Computed values

Calculations on the (010) surface of monoclinic Sc3TaNb2C6 (C2/m) (9.5 Å film) with HSE06 hybrid DFT (remark: doubtful: it includes the strain energy of another functional's geometry) yield a surface formation energy of 3.10 J/m2. With HSE06 hybrid DFT, we obtain for the (010) surface of monoclinic Ta2NiGe (P2_1/m) (7.2 Å film) a calculated electronic band gap of 0.00 eV. With DFT (PBEsol), we obtain for monoclinic TiIrZn2 (P2_1/m) a density of states N(E) averaged over approximately E_F ± 0.2 eV of 0.406 states/eV per atom. Calculations on a neutral vacant Pt site (Vac(Pt)) (site 2 of 3) in orthorhombic WPt5 (Cmmm) (36-atom cell) with HSE06 hybrid DFT yield a density of states N(E) averaged over approximately E_F ± 0.4 eV of 0.599 states/eV per atom. Calculations on triclinic Mg4Zn3CdS8 (P1) with r2SCAN meta-GGA yield a V/N of 21.8 Å^3/atom. With r2SCAN+D3(BJ), we obtain for a 2D sheet of monoclinic ZrTeS4 (C2/m) (2 layers) an EA of 4.80 eV. Calculations on monoclinic SrIrCuO5 (C2/c) with r2SCAN meta-GGA yield a V/N of 12.7 Å^3/atom. With DFT (PBEsol), we obtain for tetragonal Sc2TiAs3 (I4/mmm) a bulk modulus of 103 GPa. Calculations on a Si-for-Al substitution (Si(Al)) (9-fold site) in tetragonal RuAl3 (P4_2/mnm) (1 in 24) with r2SCAN meta-GGA (remark: doubtful: the moment doesn't fit the electron count, so bands are partly filled on this k-mesh) yield a net spin magnetisation per cell of 0.630 Bohr magnetons and a highest spin moment of any atom of 0.082 Bohr magnetons. Calculations on the (11-20) surface of MgAuP (P3m1) (10.3 Å film) with HSE06 hybrid DFT (remark: doubtful: this k-mesh is coarse for a metal) yield an ionization potential (IP) of 5.11 eV. With HSE06 hybrid DFT, we obtain for the (11-20) surface of trigonal CsScGeBr6 (P312) (10.5 Å film) an ionization potential (IP) of 6.82 eV. Calculations on neutral Mg on the Al site (Mg(Al)) in rhombohedral Mg2Au4AgAl (R-3m) (32-atom cell, from the pure elements) with vdW-DF2 (remark: doubtful: it includes the strain energy of another functional's geometry) yield a ΔE_f of -0.43 eV. With DFT (PBEsol), we obtain for the (110) surface of cubic MgSc2Zn (Fm-3m) (7.3 Å film) a density of states N(E) averaged over approximately E_F ± 0.2 eV of 1.325 states/eV per atom. With r2SCAN+D3(BJ)-ATM, we obtain for neutral Na on the Sn site (Na(Sn)) (6-fold site) in rhombohedral KNaSn2Cl6 (R3) (30-atom cell, from the pure elements) a ΔE_f of -1.46 eV. With DFT (PBEsol), we obtain for Pd substituting for Si in A15 Mo3Si (Pm-3n) (1 in 8) a substitution energy of 1.44 eV. With r2SCAN+rVV10, we obtain for monoclinic PdV2S2Se4 (C2/m) a density of states N(E) averaged over approximately E_F ± 0.2 eV of 0.261 states/eV per atom. With DFT (PBEsol), we obtain for a neutral vacant Pt site (Vac(Pt)) in cubic Co2PtTe4 (Fd-3m) (28-atom cell, from the pure elements) a ΔE_f of 0.58 eV. Calculations on a neutral vacant Sb site (Vac(Sb)) in monoclinic La4SbN2 (P2_1/m) (28-atom cell) with r2SCAN meta-GGA yield a mean outward displacement of first-shell atoms from the defect site of -0.066 angstrom and a largest displacement of a host atom of 0.175 angstrom. Calculations on neutral Zr on the Hf site (Zr(Hf)) in hexagonal HfZrSnN (P-6m2) (32-atom cell, from the pure elements) with DFT (PBEsol) yield a ΔE_f of -0.25 eV. With DFT (PBEsol), we obtain for tetragonal Ta2Co (I4/mcm) a V/N of 15.1 Å^3/atom. In the lab, it shows a volume of 15.49 Å³/atom (diffraction). Calculations on the (100) surface of tetragonal HfCo2Al5 (I4/mmm) (3.9 Å film) with HSE06 hybrid DFT yield a calculated electronic band gap of 0.00 eV. With N12, we obtain for a Sb-for-Sn substitution (Sb(Sn)) in tetragonal ZrPt6Sn (P4/mmm) (1 in 4) a density of states N(E) averaged over approximately E_F ± 0.4 eV of 0.329 states/eV per atom. With r2SCAN0, we obtain for Ni substituting for Sb in rhombohedral Sb2Te3 (R-3m) (1 in 14) (remark: doubtful) a calculated widest band gap in the vicinity of the Fermi level of 0.582 eV and a calculated occupied-unoccupied gap of 0.582 eV. When undoped Sb2Te3 (R-3m) is measured, the band gap is 0.28 eV. With r2SCAN meta-GGA, we obtain for a Rh-for-Ir substitution (Rh(Ir)) (site 2 of 2) in cubic Ti6Ir7Al16 (Fm-3m) (1 in 7) a density of states N(E) averaged over approximately E_F ± 0.4 eV of 0.511 states/eV per atom. Calculations on the (110) surface of monoclinic SrCaAg (C2/m) (8.1 Å film) with HSE06 hybrid DFT (remark: doubtful: it includes the strain energy of another functional's geometry) yield a surface formation energy of 0.56 J/m2. Calculations on a P-for-Se substitution (P(Se)) (site 2 of 5) in monoclinic Hf4S3Se5 (Pm) (1 in 10) with HSE06+D3(BJ) yield a calculated occupied-unoccupied gap of 0.000 eV. With HSE06 hybrid DFT, we obtain for tetragonal ZrSnO4 (I4_1md) an E_form of -2.64 eV per atom. With mBEEF, we obtain for FePt3Ni4 (Immm) a total magnetic moment per atom of 0.97 μB/atom. Calculations on a neutral Ru vacancy in ScRuNiSi2 (I-4m2) (25-atom cell) with OFR2 yield a density of states N(E) averaged over approximately E_F ± 0.4 eV of 0.476 states/eV per atom. Calculations on a neutral vacant Ti site (Vac(Ti)) in hexagonal Ti2RhPtGa2 (P-6m2) (36-atom cell) with DFT (PBEsol) yield a density of states N(E) averaged over approximately E_F ± 0.4 eV of 0.654 states/eV per atom. With OFR2, we obtain for a W-for-Mo substitution (W(Mo)) (next to 2 Mo, 6 Si and 4 Ta) in orthorhombic TiMo2TaSi4 (Pmm2) (1 in 8) a density of states N(E) averaged over approximately E_F ± 0.4 eV of 0.474 states/eV per atom. With HSE06+D3, we obtain for a 2D sheet of orthorhombic C2N2H5Cl (Cmc2_1) (3 layers) (remark: doubtful) an ionization potential (IP) of 8.34 eV.